Computed values

Task: estimate the PET-OMat-S (machine-learned potential) result for Y2InCu3 (space group P4mm).
Answer: bulk modulus 70 GPa

Task: estimate the PET-MAD-S 1.6 (machine-learned potential) result for hexagonal Ge1 Si3 (space group P-6m2, No. 187).
Answer: lowest optical phonon at the zone centre (negative if imaginary) 73.26 cm⁻¹

Q: What does PBEsol+DMFT give for hexagonal As2 Ba2 Cu1 Ni1 (space group P-6m2, No. 187)?
A: The largest lasting moment of a d shell in the paramagnet is 0.265 μB, the largest instantaneous moment of a d shell is 0.969 μB and the mass enhancement of the quasiparticles is 1.624.

Task: estimate the LDA result for antiperovskite Mg3NBi.
Answer: bulk modulus 83 GPa

Task: estimate the HSE06 result for hexagonal Ga1 Pt2 Si1 Zn4 (space group P-6m2, No. 187).
Answer: calculated band gap 0.00 eV

Measurements on unstrained Mo1 P1 (P-6m2) find a volume of 14.35 Å³/atom (diffraction).
Q: What does HSE06 give for hexagonal Mo1 P1 (space group P-6m2, No. 187) ((0001) plane strained biaxially by +1.5%)?
A: The volume is 14.4 Å³/atom.

Task: estimate the vdW-DF-cx result for hexagonal B6 Mg1 Nb2 (space group P6/mmm, No. 191).
Answer: density of states within about 0.2 eV of the Fermi level 0.164 states/eV per atom

Task: estimate the r2SCAN result for orthorhombic Mn1 Ni5 (space group Cmmm, No. 65) (lattice fixed to that of TaNi5).
Answer: lowest optical phonon at the zone centre (negative if imaginary) 175.1 cm⁻¹

Q: What does mBEEF give for cubic As1 Cs2 F6 Rb1 (space group Fm-3m, No. 225) (under uniaxial strain of +1.6% in the [110] direction)?
A: The calculated band gap is 5.00 eV.

Q: What does mBEEF give for tetragonal In1 Mg8 (space group I4/mmm, No. 139)?
A: The calculated band gap is 0.00 eV.

Q: What does GW (G0W0 from r2SCAN) give for tetragonal Ge1 N4 Si1 Zn2 (space group I-42m, No. 121) (under uniaxial strain of -3% in the [001] direction)?
A: The calculated band gap is 3.46 eV.

Q: What does PBEsol give for orthorhombic Mo2 O8 Zr1 (space group Pmn21, No. 31) (under uniaxial strain of -1% in the [010] direction)?
A: The lowest optical phonon at the zone centre (negative if imaginary) is 26.73 cm⁻¹, the mean electronic relative permittivity is 3.767 and the long-wavelength refractive index (mean over directions) is 1.941.

Task: estimate the mBEEF result for monoclinic Mo6 Ti1 V4 Zr1 (space group C2/m, No. 12).
Answer: volume 15.0 Å³/atom

Task: estimate the r2SCAN result for LiNaGeF6 (space group P312).
Answer: formation energy -2.95 eV/atom

In experiments on unstrained FeCo2Ga (Fm-3m), a = 5.737 Å.
Task: estimate the r2SCAN result for L21 FeCo2Ga (under uniaxial strain of -1.5% in the [111] direction).
Answer: lattice constant a 5.655 Å, density 8.945 g/cm³, mean distance to the nearest neighbour 2.418 Å, shortest distance from Fe to its first shell of neighbours 2.417 Å, longest distance from Fe to its first shell of neighbours 2.459 Å and mean transverse strain 0.308 %

Q: What does MS0 give for orthorhombic Hf1 O6 Pb2 Ti1 (space group Imm2, No. 44)?
A: The electron effective mass is 0.38 m_e.

Task: estimate the PBEsol+DMFT result for rhombohedral Ni1 Pt1 (space group R-3m, No. 166) (biaxially strained by +2.25% in the (10-10) plane, cell otherwise fixed).
Answer: largest lasting moment of a d shell in the paramagnet 0.612 μB, largest instantaneous moment of a d shell 1.064 μB and mass enhancement of the quasiparticles 2.607

Task: estimate the DD-r2SCANH result for NaCaSeCl (space group R3m).
Answer: calculated band gap 4.77 eV

Task: estimate the HSE06 result for Gd3ScO (space group Pm-3m) (+2.4% biaxial strain in the (001) plane) (remark: not the ground state).
Answer: density of states within about 0.2 eV of the Fermi level 0.474 states/eV per atom, spin polarisation near the Fermi level 22.14 %, largest spin moment on one atom 7.301 μB, energy relative to the unstrained cell 8.034 meV/atom and mean in-plane stress, positive in tension 2.108 GPa

Task: estimate the HSE06 result for trigonal Ba1 Mg1 Pd2 Zn2 (space group P-3m1, No. 164) (remark: without LO-TO splitting).
Answer: highest zone-center phonon 231 cm-1

Q: What does BEEF-vdW give for monoclinic C5 N1 Y4 Zr2 (space group Cm, No. 8)?
A: The formation energy is -0.58 eV/atom.

Task: estimate the PBEsol result for rhombohedral Ge2 La3 Si1 Zn3 (space group R32, No. 155).
Answer: bulk modulus 79 GPa

Task: estimate the PBEsol result for orthorhombic Ag1 In1 Ni1 (space group Imma, No. 74).
Answer: longitudinal speed of sound in a polycrystal 4.317 km/s, transverse speed of sound in a polycrystal 2.249 km/s and elastic Debye temperature 285.9 K

Task: estimate the PBEsol result for Rb4Pd2SeS3 (space group Cm).
Answer: formation energy -0.92 eV/atom

Task: estimate the HSE06 result for K2NiF4-type Ca2SiO4 (space group I4/mmm, No. 139) ((100) plane strained biaxially by +2%).
Answer: calculated band gap 6.07 eV

Task: estimate the r2SCAN result for monoclinic Ba2 O5 Y2 (space group C2/m, No. 12) (under uniaxial strain of -4.5% in the [100] direction).
Answer: energy relative to the unstrained cell 13.57 meV/atom and uniaxial stress, positive in tension -5.526 GPa

Task: estimate the RPA@r2SCAN result for rhombohedral Ca1 La1 (space group R-3m, No. 166).
Answer: formation energy 0.08 eV/atom

Task: estimate the PBEsol result for hexagonal Ba3 O18 Pb3 Sr2 Ta4 (space group P-6, No. 174).
Answer: volume 16.0 Å³/atom

Q: What does TM give for orthorhombic Ga3 Hf1 Ir3 Mg3 Ti2 (space group Imm2, No. 44)?
A: The formation energy is -0.57 eV/atom.

Q: What does TM give for Ba2SrO3 (space group Cmcm)?
A: The volume is 19.2 Å³/atom.

Task: estimate the HSE06 result for tetragonal Al1 C1 Y2 Zn1 (space group P4/mmm, No. 123).
Answer: elastic constant C33 197.1 GPa, elastic constant C44 75.82 GPa, Poisson's ratio (Hill average) 0.200, longitudinal speed of sound in a polycrystal 6.189 km/s, transverse speed of sound in a polycrystal 3.789 km/s and elastic Debye temperature 463.6 K

Task: estimate the r2SCAN+SOC result for tetragonal Cu2 Sr1 (space group I41/amd, No. 141).
Answer: volume 22.0 Å³/atom